Simulation summary

## In₂Al₂PAs₃ [#25]
AM05 results
calculated band gap: 0.66 eV

## ordered Ge₀.₅Si₀.₅O₂ [#65], neutral Ge-on-Si antisite defect, 48-atom cell, chemical potentials of the pure elements
r2SCAN results
formation energy: 3.20 eV

## AuCuSn2, (010) film, about 11 Å thick ({0001} on the underlying hexagonal axes)
PBE results
density of states within about 0.2 eV of the Fermi energy: 0.535 states/eV per atom

## CoNiAl2 [P4/mmm], Zn substituting for Co, 1 in 8
WC results
density of states within about 0.4 eV of the Fermi energy: 0.486 states/eV per atom
spin polarization around the Fermi energy: 0.03 %
total spin magnetic moment of the cell: 2.292 Bohr magnetons
highest spin magnetic moment among all atomic sites: 0.477 Bohr magnetons

## HfTi₂CN₂ [#139]
PBEsol results
lattice parameter a: 3.103 Å
c-axis lattice parameter: 12.91 Å
calculated density: 8.392 g cm⁻³
mean distance to the closest neighbouring atom: 2.105 Å
shortest nearest-neighbor distance: 2.063 Å

## ordered WS₁.₂₅Se₀.₇₅ [#156], Ta dopant on a W site (site 4 of 4), 1/12 substitution
PBE+D3(BJ) results
lattice parameter a: 3.212 Å
c-axis lattice parameter: 24.62 Å
average of the 6 shortest interatomic distances from the doping site: 2.498 Å
per-atom volume change ΔV/V_0: 0.377 %

## boron nitride [#187]
rev-vdW-DF2 results
lattice parameter a: 2.511 Å
c-axis lattice parameter: 6.476 Å
calculated density: 2.332 g cm⁻³
mean distance to the closest neighbouring atom: 1.449 Å
mean interatomic distance between boron and its 3 nearest neighbouring atoms: 1.449 Å
experiment: a = 2.504, c = 6.661 Å (α, hexagonal); BN (zincblende, F-43m): density 3.45 g/cm³ (experimental, not X-ray)

## PbCdSSe [#119]
SevenNet-l3i5 (machine-learned potential) results
ω_max(Γ) of the simulation cell: 188.5 cm^-1

## fcc cobalt (111), 16.2 Å thick layer
r2SCAN results
density of states within about 0.2 eV of the Fermi energy: 0.671 states/eV per atom
spin polarization around the Fermi energy: -61.33 %
highest spin magnetic moment among all atomic sites: 1.976 Bohr magnetons

## ZnBeSTe (11-20) [#160], 7.8 Å thick layer
HSE06@PBE results
EA: 3.03 eV

## Mn₂NH [#166]
PBEsol results
density of states within about 0.4 eV of the Fermi energy: 0.577 states/eV per atom
spin polarization around the Fermi energy: -6.34 %
highest spin magnetic moment among all atomic sites: 1.839 Bohr magnetons

## ZrTi₂CN₂ (110) [#139], 6.6 Å thick layer
PET-OMAD-S (machine-learned potential) results
surface energy σ: 1.34 J m-2

## Al₂B₂P₃N [#187]
r2SCAN results
remark: doubtful: it includes the strain energy of another functional's geometry
enthalpy of formation: 0.15 eV per atom

## SnPbSi4Ge6 [C222]
PBE results
remark: doubtful: it includes the strain energy of another functional's geometry
enthalpy of formation: 0.13 eV per atom

## Fe-Ni compound Fe₂Ni [#139], (110) face, 8.6 Å thick layer
PET-OMat-S (machine-learned potential) results
surface energy σ: 2.48 J m-2

## TiHfS₂Se₂ [#6], neutral Se-on-S antisite defect (next to 2 Hf and 1 Ti), 24-atom cell, chemical potentials of the pure elements
PBE+D3(BJ) results
formation energy: 0.55 eV

## B4 zinc(II) oxide (10-10), 11.2 Å thick layer
PBEsol results
ionization potential (IP): 5.85 eV
experiment: ionisation energy 7.82 eV ((10-10) face)

## Y₃La₅O₈H₈ [#115]
LDA results
hole effective mass (harmonic mean over directions): 0.861 mₑ

## FeNiI4 [P21/m], sheet, 1 layer
LDA results
remark: doubtful: it includes the strain energy of another functional's geometry
enthalpy of formation: -0.27 eV per atom

## ordered W₀.₅Mo₀.₅Se₂ [#8]
PBE0@PBE results
calculated minimum direct band gap: 2.449 eV
experiment: W0.5Mo0.5Se2 (alloy, P63/mmc): smallest direct gap 1.6 eV (80 K, reflectance)

## fluorite-type LaH2 [Fm-3m]
PBEsol results
lattice parameter a: 5.595 Å
calculated density: 5.344 g cm⁻³
mean distance to the closest neighbouring atom: 2.423 Å
shortest nearest-neighbor distance: 2.423 Å
experiment: a = 5.663 Å, density 5.14 g/cm³ (fcc)

## tetragonal germania (001), 7.3 Å thick layer
PBE results
surface energy σ: 2.02 J m-2

## rubidium chloride [#65], ε_biaxial = -1.2%, strain plane (110)
PBE0 results
calculated largest eigenvalue gap in the neighborhood of the Fermi level: 7.307 eV
calculated gap between the highest occupied and lowest unoccupied levels: 7.307 eV
experiment: unstrained RbCl (NaCl structure, Fm-3m): band gap 8.5 eV

## Zr3N2 [R-3c], (0001) surface, 7.9 Å film
PBE results
WF: 4.37 eV